rock-salt zirconium nitride in Fm-3m, +1.5% biaxial strain in the (111) plane by HSEsol -> calculated energy band gap 0.00 eV; vs experimental value: unstrained ZrN (NaCl type, Fm-3m): band gap = 0 eV (a metal, no gap)
PdCuS2 in Pmna, on the lattice of PtCuS2 by LDA -> density of states within about 0.2 eV of the Fermi energy 0.288 states/eV per atom
Ta2Rh in I4/mcm by PET-OMat-S (machine-learned potential) -> bulk modulus 217 GPa
L10 MnNi by PBEsol -> volume 11.8 Å³/atom; vs experimental value: volume = 11.89 Å³/atom (diffraction)